Simulation summary

Q: What does HSE06+D3(BJ) give for V8TeSe3 (space group I4mm)?
A: The theoretical energy gap is 0.0 eV.

Task: estimate the LDA (VWN) result for CaY2InC (space group P4/mmm).
Answer: theoretical energy gap 0.0 eV

Q: What does DFT-PBEsol give for Sn2HgZn3Te6 (space group P3m1)?
A: The theoretical energy gap is 0.2 eV.

Task: estimate the DFT-PBEsol result for TiNbCN (space group R-3m).
Answer: theoretical energy gap 0.0 eV

Task: estimate the DFT-r2SCAN result for chalcopyrite CdGeP2 ((001) in-plane biaxial strain of +0.5%).
Answer: theoretical energy gap 1.2 eV
Measurements on unstrained CdGeP2 (I-42d) find a band gap of 1.8 eV.

Q: What does DFT-HSE06 give for NaInZrSe3 (space group P2_1/m) (constrained to the AgInZrSe3 lattice)?
A: The theoretical energy gap is 1.2 eV.

Task: estimate the GW (G0W0@r²SCAN) result for BiScO3 (space group R3c) (constrained to the BiGaO3 lattice).
Answer: theoretical energy gap 4.0 eV

Task: estimate the HSE12s+SOC result for Zr2Cu2Ag2InAl (space group P-4m2).
Answer: theoretical energy gap 0.0 eV

Q: What does evGW0@r²SCAN give for Cd3Hg2S4Te (space group Imm2) ((100) in-plane biaxial strain of -1.5%)?
A: The theoretical energy gap is 0.7 eV.

Task: estimate the DD-RSH-CAM result for Zn4AsPN6 (space group Cm).
Answer: theoretical energy gap 4.2 eV

Task: estimate the rVV10 result for Sc2GaP (space group Cmcm).
Answer: theoretical energy gap 0.0 eV

Q: What does DFT-HSE06 give for MnIrPtAu (space group Pmmm) (constrained to the TiIrPtAu lattice)?
A: The theoretical energy gap is 0.0 eV.